DFT results

When a neutral Ta vacancy (site 1 of 2) in a sheet of Ta2W2MoS10 (30-atom cell, from the pure elements) is calculated with DFT-LDA (remark: doubtful: it includes the strain energy of another functional's geometry), the defect formation energy is 6.5 eV.
We ran DFT-LDA on a (010)-oriented surface of Au$_{3}$In$_{2}$Bi in Cmcm (11.5-Å-thick slab) and found that its density of states within about 0.2 eV of the Fermi level is 0.396 states/eV per atom.
When Ag$_{2}$Mo$_{2}$O$_{7}$ in P$\bar{1}$ is calculated with r2SCANh (remark: doubtful: this method may have relaxed the cell to another structure than the given one), the calculated widest gap near the Fermi level is 2.739 eV and the calculated gap between filled and empty levels is 2.739 eV. When it is measured, the band gap is 2.63 eV (diffuse reflectance).
We ran r2SCAN+SOC on a (110)-oriented surface of LaCu$_{2}$SnSb in P4/nmm (4.4-Å-thick slab) (remark: doubtful: the cells may differ in a second way, such as a distortion that only some of them made, so their differences needn't come from the stated change) and found that its work function is 4.0 eV.
We ran rVV10 on NbMoS$_{3}$Se in Pm and found that its volume is 20 Å³/atom.
We ran DFT (PBEsol) on a (100)-oriented surface of La$_{5}$AuSn$_{2}$ in Pbam (12.1-Å-thick slab) and found that its surface energy is 0.9 J/m2.
We ran DFT (PBEsol) on the neutral $\mathrm{Vac_{Mg}}$ defect (site 2 of 3) in Mg$_{6}$CrNiO$_{8}$ in P4/mmm (32-atom simulation cell) and found that its density of states within about 0.4 eV of the Fermi level is 0.214 states/eV per atom, its spin polarisation near the Fermi level is 22.31 %, its net spin moment of the cell is 8.928 μB and its largest spin moment on one atom is 2.544 μB.
When a 2D sheet of TiSTe in R$\bar{3}$m (2L) is calculated with optB88-vdW (remark: doubtful), the work function is 5.3 eV.
We ran DFT (r2SCAN) on SrMn$_{2}$C$_{2}$ in I4/mmm and found that its energy of formation is -0.1 eV/atom.
When the $\mathrm{Cd_{Ag}}$ defect in Ca$_{4}$MgAg in P4/mmm (1 in every 4 substituted) is calculated with mBEEF, the density of states within about 0.4 eV of the Fermi level is 0.849 states/eV per atom.
When a (100)-oriented surface of TiPt$_{5}$ in Cmmm (3.9-Å-thick slab) is calculated with TM, the density of states within about 0.2 eV of the Fermi level is 0.677 states/eV per atom.
When a (10$\bar{1}$1)-oriented surface of BaFe$_{2}$H$_{6}$ in P6/mmm (9.2-Å-thick slab) is calculated with hybrid DFT (HSE06), the density of states within about 0.2 eV of the Fermi level is 0.060 states/eV per atom, the spin polarisation near the Fermi level is 34.36 % and the largest spin moment on one atom is 2.874 μB.